DFT results

CdPt₁₀SbSi₂ [I4/mmm, no. 139] by PBEsol => bulk modulus 226 GPa
Al₄Ag₃CuCo₂ [Amm2, no. 38] by EAM (force field) => bulk modulus 119 GPa
AlSc₂Y₃N₆ [C2/m, no. 12] by PET-OMat-S (machine-learned potential) => bulk modulus 169 GPa
Sc₂GeO₅ [I4₁/amd, no. 141] by r²SCAN => bulk modulus 164 GPa
Mo2Ga2C [P63/mmc] by PET-MAD-S 1.6 (machine-learned potential) => bulk modulus 157 GPa [experimental value: bulk modulus = 139 GPa (synchrotron X-ray diffraction in a diamond anvil cell)]
AgCu₂Ni₄Co₅ [Cm, no. 8] by MACE-MPA-0 (machine-learned potential) => bulk modulus 168 GPa
ZrHf₂Mg₃N₆ [C2/m, no. 12] by r²SCAN => bulk modulus 199 GPa
ordered GaP₀.₂Sb₀.₈ [Imm2, no. 44] by PBEsol => bulk modulus 56 GPa
Cu₂Ag₃ [P4/nmm, no. 129] by PBEsol => bulk modulus 132 GPa
CdBiO3 [R3] by r²SCAN => bulk modulus 117 GPa
Ti3C2N [Immm] by PBEsol => bulk modulus 281 GPa
Sr₅BaN₃H₃ [P31m, no. 157] by PBEsol => bulk modulus 40 GPa
V3Mo5 [P4/mmm] by PBEsol => bulk modulus 254 GPa
CuPt₈ [I4/mmm, no. 139] by SevenNet-l3i5 (machine-learned potential) => bulk modulus 216 GPa
Ag₃LiK₄Se₄ [I4̄2m, no. 121] by PBEsol => bulk modulus 30 GPa
Zn₂CdSTe₂ [Imm2, no. 44] by PET-OMAD-S (machine-learned potential) => bulk modulus 52 GPa
Al₂Mg₅Ba [Immm, no. 71] by PET-MAD-S 1.6 (machine-learned potential) => bulk modulus 35 GPa
Ag₃Sb [P6₃/mmc, no. 194] by r²SCAN => bulk modulus 87 GPa
Au₅Y [F4̄3m, no. 216] by SevenNet-l3i5 (machine-learned potential) => bulk modulus 122 GPa
BaTiS4 [C2/c] by PET-MAD-S 1.6 (machine-learned potential) => bulk modulus 34 GPa
Zn₃SrBa₂O₆ [C2, no. 5] by r²SCAN => bulk modulus 95 GPa
Pd₂Pt₅Mg [I4/mmm, no. 139] by PBEsol => bulk modulus 229 GPa
ordered CdS₀.₇₅Te₀.₂₅ [Cm, no. 8] by PBEsol => bulk modulus 54 GPa
Ga₃AlAu₄Zr₄ [P4̄3m, no. 215] by MACE-MPA-0 (machine-learned potential) => bulk modulus 109 GPa